## Cd2InTlF4Cl2 (space group #107), under 2 GPa
r2SCAN results
a-axis length: 6.209 angstrom
unit cell dimension c: 10.51 angstrom
D_calc: 5.665 g/cm3
avg. NN distance r_NN: 2.388 angstrom
shortest Cd–neighbor distance in the first coordination shell: 2.219 angstrom
longest center-to-vertex distance in the Cd coordination polyhedron: 2.505 angstrom

## beta-TeO3, (0001) plane strained biaxially by -3%
GLLB-SC results
calculated band gap: 3.15 eV
measured: unstrained TeO3 (VF3-type rhombohedral (phase I, beta-TeO3), R-3c): band gap 3.25 eV (powder)

## Ru7Nb (space group #42)
PET-MAD-S 1.6 (machine-learned potential) results
enthalpy of formation: -0.10 eV/atom

## AlRhIrTa (space group #160)
HISS results
volume per atom: 14.8 Å³ per atom

## PbSiO3 (space group #221)
LDA results
volume per atom: 9.9 Å³ per atom
measured: PbSiO3 (P2/c): volume 14.79 Å³/atom (diffraction)

## BaRbAs (space group #194)
LDA results
effective mass of electrons: 0.14 m_e

## HgLiCl3 (space group #12)
r2SCAN results
calculated smallest valence-to-conduction band gap at the same k-point: 2.871 eV

## ZnMg3O4 (space group #65), (001) plane strained biaxially by +1%
G0W0+BSE results
BSE refractive index at 589 nm: 1.852

## NbIr7 (space group Fm-3m)
PBEsol results
enthalpy of formation: -0.27 eV/atom

## NbLaSr2O6 (space group #87)
SevenNet-l3i5 (machine-learned potential) results
remark: without LO-TO splitting
highest phonon wavenumber at q = 0 (without LO–TO splitting): 743 1/cm

## Sr2Mg3Ga (space group R-3m)
HSE06 results
calculated band gap: 0.00 eV

## Ga7As6Bi (space group #119)
PET-MAD-S 1.6+D3(BJ) (machine-learned potential) results
G_Hill: 38.00 GPa
Young's modulus (Voigt–Reuss–Hill average): 94.51 GPa
elastic modulus C11: 115.9 GPa
elastic modulus C12: 24.48 GPa
elastic modulus C13: 44.17 GPa
elastic modulus C33: 95.24 GPa